Calculated properties

A neutral Sb vacancy (next to 3 Se and 3 Te) in BiSbSeTe2 in Cm (calculated in a cell of 30 atoms) was studied in HSE06, where its calculated widest gap near the Fermi level equals 0.512 eV, its calculated gap between filled and empty levels equals 0.000 eV, its net spin moment of the cell equals 0.990 μB and its largest spin moment on one atom equals 0.082 μB.

Within LDA, NbTaO5 in Pm (+2.4% biaxial strain in the (001) plane, indexed on the ordered cell) is found to have a calculated widest gap near the Fermi level of 1.403 eV and a calculated gap between filled and empty levels of 1.403 eV.

S substituting for N (next to 2 Ge and 1 Si) in Ge3Si3N8 in P-6 (1 in 16) was studied in PBE, where its calculated widest gap near the Fermi level equals 1.511 eV and its calculated gap between filled and empty levels equals 0.000 eV.

A neutral Al vacancy in AlGa2P3 in P3m1 (calculated in a cell of 24 atoms) was studied in HSE06 (remark: doubtful: the moment doesn't fit the electron count, so bands are partly filled on this k-mesh), where its calculated widest gap near the Fermi level equals 1.236 eV, its calculated gap between filled and empty levels equals 0.000 eV, its net spin moment of the cell equals 1.5 μB and its largest spin moment on one atom equals 0.229 μB.

A Ti-on-Zr substitution in monoclinic zirconia in P21/c (substituted fraction x = 1/8) was studied in HSE06, where its calculated widest gap near the Fermi level equals 4.628 eV and its calculated gap between filled and empty levels equals 4.628 eV. Experimentally, undoped ZrO2 (monoclinic, P21/c) has a band gap of 5.83 eV (direct).

Within r²SCAN+rVV10, a neutral native Sc interstitial in half-Heusler NiScSb (calculated in a cell of 24 atoms) (remark: doubtful: the moment doesn't fit the electron count, so bands are partly filled on this k-mesh) is found to have a calculated widest gap near the Fermi level of 0.283 eV and a calculated gap between filled and empty levels of 0.000 eV. Experimentally, undoped NiScSb (F-43m) has a band gap of 0.38 eV (Arrhenius fit of resistivity).

Within RPBE, WO3 in Cmcm is found to have a calculated widest gap near the Fermi level of 1.411 eV and a calculated gap between filled and empty levels of 1.411 eV. In experiments on WO3 (P21/c), the band gap is 2.8 eV (n-type).

Within PBE+D3, CdMgSSe in Pmm2 is found to have a calculated widest gap near the Fermi level of 1.630 eV and a calculated gap between filled and empty levels of 1.630 eV.